Crystal, Symmetry, System, Method, Remark, Result, observed
wurtzite GaN, -, "nitrogen-on-gallium antisite, N↑ − N↓ equivalent to 0 μB at q = 0 and 1 μB at q = -1, higher-lying local minimum at q = 0", DD-r²SCAN, such values missed their lab check, "Franck–Condon shift dFC in charge state 0, from the geometry of charge state -1 0.96 eV; mean number of phonons emitted (Huang–Rhys factor) on relaxing in charge state 0 from the charge -1 geometry 26; ħΩ (charge 0, 0/-1 configuration coordinate) 33 meV; Franck–Condon shift dFC in charge state -1, from the geometry of charge state 0 0.69 eV; mean number of phonons emitted (Huang–Rhys factor) on relaxing in charge state -1 from the charge 0 geometry 22; ħΩ (charge -1, 0/-1 configuration coordinate) 27 meV", -
gas-phase reaction PCl2(NEt2) → PCl2 + NEt2, -, -, a collision-limit estimate on PBE0-D3(BJ), not checked against measurements, "upper-bound log10 k(p→∞) at 200 °C, with k in s⁻¹ -12.0; upper-bound log10 k(p→∞) at 300 °C, with k in s⁻¹ -6.5; upper-bound log10 k(p→∞) at 400 °C, with k in s⁻¹ -2.6", -
a-InGaZnO₄, -, "Zn atom (bonded to 5 O; 3.39 Å from the defect) at an O vacancy (charge +2; the missing O was bonded to 2 Ga and 1 Zn; nearest metals Ga at 2.3 Å, Zn at 2.6 Å, Ga at 3.0 Å, Ga at 3.4 Å and Zn at 3.4 Å)", HSE06 on r²SCAN geometries, such values missed their lab check; a learned potential made the glass, electric quadrupole interaction constant C_Q(⁶⁷Zn) -17.6 MHz, -
solid Ru(C12H21O)(C5Me5) (C12H21O has SMILES C=C(C=C([O-])C(C)(C)C)C(C)(C)C), -, "molecular crystal, space group P212121, 4 formula units per primitive cell", rev-vdW-DF2, -, "D_calc 1.372 g cm⁻³; shortest lattice parameter 11.441 Å; intermediate lattice parameter 13.083 Å; max(a, b, c) 13.502 Å", -
α-In₂Se₃ vdW bilayer stacked AbBcA BaCcB with fourfold coordination in the two outer cation planes, -, "out-of-plane pressure of 2 GPa, stacking labeled bottom to top, anions in uppercase", DFT-LDA, "not checked against measurements; a layer's own planes slip at some shifts, so it may keep its form only by symmetry", absolute VBM position (referenced to the vacuum above) -4.920 eV; E_CBM − E_vac (top side) -4.609 eV, -
the gas-phase ion-pair formation e⁻ + Mo(tBu)Cl5 → MoCl5⁻ + tBu⁺ + e⁻, -, -, B2GP-PLYP-D3(BJ)//ωB97X-D3(BJ), not checked against measurements; the neutral has a lower form, thermochemical onset at 0 K 3.23 eV, -
ZnO, P6₃mc, "substitutional Be solute on the Zn site at the (0001) deformation fault (I2), defect charge of 0", r2SCAN meta-GGA, not checked against measurements, "E_seg at the site nearest the fault plane, negative for binding 0.025 eV; segregation energy at the lowest-energy site near the fault (negative = bound) 0.000 eV; change in fault energy per 1% of sites, estimated for a dilute random solid solution -1.4 mJ/m²", -
perovskite SrTiO3 with 1 Mg for Sr in 4 formula units, -, "stress-free, space group Pm, pseudocubic axes a ≤ b ≤ c", r²SCAN+rVV10, "this method missed its lab check; the cell is polar, so this may be a frozen ferroelectric's response; omits the quantum motion that keeps real SrTiO3 non-polar", soft TO mode frequency for E ∥ a 104 1/cm; soft-mode frequency along the b axis 97 1/cm; wavenumber of the soft transverse optical phonon polarised along c 71 1/cm; fraction of the a-axis ionic permittivity due to the soft mode 0.14; relative weight of the soft mode in the phonon part of the permittivity (E ∥ b) 0.43; c-axis soft-mode contribution normalized to the c-axis ionic dielectric constant 0.10, -
gaseous ZnH(SiMe3), -, name: hydrido(trimethylsilyl)zinc, ωB97M-V//ωB97X-D3(BJ), -, "E(cation, optimized) − E(cation, neutral geometry) -0.57 eV", -
the reaction Al(N(CH3)2)2* + IrF6* → Al(N(CH3)2)2F* + IrF5* on Al/Ir-terminated IrAl(110), -, -, RPBE//rev-vdW-DF2, this method puts whole depositions too far uphill; the surface itself rearranges, ΔrE for separately adsorbed species -3.05 eV, -
amorphous indium zinc oxide (In:Zn = 1:1 in atomic ratio) with interstitial hydrogen, -, 162-atom model no. 3, r²SCAN + transition-state theory, "a learned potential made the glass; the activation energy is too high, to judge by measurements", base-10 logarithm of the defect diffusivity in cm²/s at 100 °C in the +1 charge state -15.0; base-10 logarithm of the defect diffusivity in cm²/s at 200 °C in the +1 charge state -12.0; base-10 logarithm of the defect diffusivity in cm²/s at 300 °C in the +1 charge state -10.2; base-10 logarithm of the defect diffusivity in cm²/s at 400 °C in the +1 charge state -8.9, -
TiSi₂, Fddd, "diffusion of interstitial chlorine, resting state: Cl_Si + kicked-out Si, ∥ [001] (fastest direction), cell setting a ≤ b ≤ c, 1 bar Cl₂ atmosphere, hypothetical dilute solution without compound formation", r²SCAN + harmonic transition-state theory, not checked against measurements, base-10 logarithm of the permeability in atoms per meter per second at 100 °C -46.1; base-10 logarithm of the permeability in atoms per meter per second at 400 °C -17.9; base-10 logarithm of the permeability in atoms per meter per second at 800 °C -4.8, -
Ni(111) with adsorbed ZnCl₂, -, -, r²SCAN+rVV10//rev-vdW-DF2, "the same calculation in rev-vdW-DF2 missed its lab check on binding energies; some starts fell apart, so it may be short-lived", free energy of adsorption with harmonic vibrational contributions at 200 °C and 10 Pa -0.93 eV; free energy of adsorption with harmonic vibrational contributions at 300 °C and 10 Pa -0.70 eV; free energy of adsorption with harmonic vibrational contributions at 400 °C and 10 Pa -0.47 eV, -
amorphous InGaZnO_x (In/Ga/Zn molar ratio 1/1/4), -, "O atom (neighbours Zn at 1.91 Å (which has 4 O), Zn at 1.93 Å (4 O), Zn at 2.02 Å (3 O), Zn at 2.14 Å (3 O); 2.83 Å from the defect) at an O vacancy (charge 0; the missing O was bonded to 4 Zn; nearest metals Zn at 1.7 Å, Zn at 1.9 Å, Zn at 1.9 Å, Zn at 3.0 Å and In at 3.4 Å)", HSE06 on r²SCAN geometries, "such values missed their lab check; a learned potential made the glass; the sign means little, as η is near 1", NQCC C_Q for ¹⁷O 2.51 MHz; η (EFG) 0.85, -
gas-phase electron-impact dissociative ionization MoBr₂(CO)₃ + e⁻ → Br⁺ + MoBr(CO)₃ + 2e⁻, -, -, PBE0-D3(BJ)//ωB97X-D3(BJ), not checked against measurements; a ground state's spin is unsure, thermochemical onset at 0 K 14.33 eV, -
amorphous Al2O3 with 7.2 OH per nm², -, "reaction [C4H9O3P]H* + MoOCl4 → [C4H9O3P]MoOCl3* + HCl at a full inhibitor layer of butylphosphonic acid (bound by BuPO3H2 + OH* → PC4H10O3* + H2O; 5.4 per nm²), less one molecule per cell,, 1.11 nm² cell", HSE06-D3(BJ)//r²SCAN+rVV10, not checked against measurements; a chelated product may be lower; one patch of a glass that a learned potential made; the reference layer relaxed to a lower form; the slab has a lower form, E(adsorbed products) − E(separated reactants) -0.57 eV; ΔE_rxn (separated reactants → separated products) -0.38 eV, -
Pt₃Zr₅, P6₃/mcm, -, r2SCAN meta-GGA, -, a-axis length 8.273 Å; cell length c 5.373 Å, "a = 8.182, c = 5.384 Å (hexagonal Mn5Si3-type, 300 K, powder XRD)"
beta-Ga₂O₃, C2/m, "silver dopant on a gallium site, minimum-energy configuration at every charge state", DD-r²SCAN, not checked against measurements, relaxation volume of the defect with charge 0 6.8 Å^3, -
"free-standing ZrO₂ slab (parent phase: tetragonal P42/nmc, orientation: (110), cation layers: 6)", -, "orientation referred to a 3.6 Å × 3.6 Å × 5.2 Å cell, in-plane strain εxx = εyy = -1.5%, uncovered faces", r²SCAN+rVV10, not checked against measurements; it may have no barrier to the lower form; only metastable, "average Bader charge on the cations of cation plane 1, counting inwards from the surface (mean of the two sides) 2.60 e; average Bader charge on the cations of cation plane 2, counting inwards from the surface (mean of the two sides) 2.68 e; average Bader charge on the cations of cation plane 3, counting inwards from the surface (mean of the two sides) 2.68 e", -
bixbyite In₂O₃, Ia-3, "vacancy on the oxygen sublattice, charge +1, spin 1/2, about C1 symmetry, nucleus: O with 4 In at 2.15 to 2.28 Å, 2.15 Å from the atom with the most spin", r²SCAN on HSE06 geometries, probably depends on the cell's size, net unpaired spin inside the atomic Voronoi polyhedron 0.045 electrons, -
clean Ru(0001), -, "reaction RuO4 → RuO3* + O* at a full inhibitor layer of benzenethiol (bound by PhSH → C6H5* + S* + ½ H2; 1.9 per nm²), A = 1.57 nm², P = 10 Pa", transition-state theory on r²SCAN+rVV10, not checked against measurements; other bonds change too; with estimated vibrations, log10 of the reverse rate constant in s⁻¹ at 250 °C -3.9, -
amorphous SiO₂ with 4.1 OH per 100 Å² of surface, -, "triethylaluminium adsorbed, 1.45 nm² of surface per supercell", HSE06-D3(BJ)//r²SCAN+rVV10, not checked against measurements; one patch of a glass that a learned potential made; the slab has a lower form, non-dissociative adsorption energy (negative if bound) -1.24 eV, -
amorphous TiO₂ with 4.1 OH per 100 Å² of surface, -, "reaction O-[C6H11]* + Hf(NMe2)4 → O-Hf(NMe2)3* + [C6H11]NMe2 (Hf(NMe2)4 = tetrakis(dimethylamido)hafnium) at a full inhibitor layer of 3-hexyne (bound by hexyne + H* → C6H11*; 2.7 per nm²), less one molecule per cell,, A = 1.46 nm², P = 10 Pa", transition-state theory on HSE06-D3(BJ)//r²SCAN+rVV10, not checked against measurements; one patch of a glass that a learned potential made; with estimated vibrations, "log10 of the net rate per site in s⁻¹ at 150 °C, ignoring competing reactions -4.9; log10 of the net rate per site in s⁻¹ at 250 °C, ignoring competing reactions -5.1; log10 of the net rate per site in s⁻¹ at 350 °C, ignoring competing reactions -5.2", -
fifth intermediate in the aqueous cleavage of the Si-N bond of Si(NH2)2F-NHSiH3 (a cluster model of silicon nitride) by water (helped by H2PO4⁻), -, "3 further explicit waters, etchant at 1 mol/L, associative path; at this point: adduct", ωB97M-V/SMD//B3LYP-D4, -, Wiberg bond index (WBI) for the Si-N bond to the departing group 0.67; IAO net charge q(Si) of the central atom 1.81 e; partial charge on the leaving nitrogen from intrinsic atomic orbital analysis -1.20 e, -
cubic BAs, -, "germanium dopant on an arsenic site, -1 charge state, excluding phonon scattering by free carriers", HSE06 (partly with r²SCAN force constants) + T-matrix and Boltzmann transport, the same calculation in r2SCAN missed its lab check on dopants that give free carriers; the change in the bonds probably reaches beyond the atoms calculated, "threshold defect concentration (10% decrease in lattice thermal conductivity κ_lat, 300 K) 1.2e+19 per cm³; threshold defect concentration (50% decrease in lattice thermal conductivity κ_lat, 300 K) 1.4e+20 per cm³", -
ReY₂C₂, Pnma, "r2SCAN-relaxed structure, b < a < c", HSE06 hybrid DFT, -, "specific Sharvin conductance, (001) plane 0.195 ×10¹⁵ S/m²; specific Sharvin conductance, (100) plane 0.331 ×10¹⁵ S/m²; specific Sharvin conductance, (010) plane 0.251 ×10¹⁵ S/m²; specific Sharvin conductance, (110) plane 0.313 ×10¹⁵ S/m²; specific Sharvin conductance, (101) plane 0.291 ×10¹⁵ S/m²; specific Sharvin conductance, (011) plane 0.266 ×10¹⁵ S/m²", -
rutile TiO2, -, "(110) film clamped to the lattice of SnO2, space group Ima2, the ideal rutile cell's axes a ≤ b, single domain at 0 K and fixed strain", r²SCAN+rVV10 with PBEsol's Born charges and ε∞, "this method missed its lab check; the cell is polar, so this may be a frozen ferroelectric's response; undoped rutile TiO2 comes out much too soft", lowest principal static dielectric constant 43.8; middle eigenvalue of ε_static 88.5; highest principal value of the static permittivity tensor 119, -
Ni₂Si, Pnma, -, DFT (PBEsol), not checked against measurements, squared Drude plasma frequency (ħω_p)² along a 18.7 eV²; b-axis Drude plasma energy squared 20.3 eV²; square of the intraband plasma energy along the c axis 17.2 eV², -
"a-Si₃N₄ (NH₂ areal density = 4.3 nm⁻², NH areal density = 4.3 nm⁻²)", -, "etch step (*N)2SiF2 + H2O(g) → (*N)SiF2(OH) + *NH (H2O breaking the Si-N back bond; once the site has reacted with 1 HF; the site also has a dative bond to *NH), at the Si that starts bonded to F at 1.64, F at 1.68, N at 1.86, N at 1.96 and N at 1.97 Å, whose 1.96 Å bond breaks, 1.16 nm² cell", r²SCAN+rVV10, "its edge-sharing tetrahedra may be unusually reactive; one patch of a glass that a learned potential made; one site of one small amorphous model; other bonds change too; the surface is metastable, as it has a lower form", d(Si–O) of the new bond in the product 1.69 Å; d(N–H) of the new bond in the product 1.02 Å, -
Ir, Fm-3m, (211)-oriented surface, optB88-vdW//rev-vdW-DF2, not checked against measurements, workfunction 5.53 eV, "Ir (phase not stated): work function 5.4 eV (value at 0 K, vacuum thermionic emission)"
diamond cubic Si, -, "aluminum at a substitutional site next to the carbon interstitial, charge -1, Cs symmetry, local vibrational mode: the 3rd highest of 3, mostly of atoms other than the defect's C", HSE06 at r²SCAN's lattice, -, harmonic wavenumber for a supercell of 64 lattice sites with single-k-point sampling 546 1/cm, -
ordered In₀.₁₂₅Al₀.₈₇₅N, Cm, "lithium interstitial, alloy with an ordered atomic arrangement", DD-RSH-CAM, -, distance between Li and its nearest neighbor N in the +1 charge state 1.87 Å, -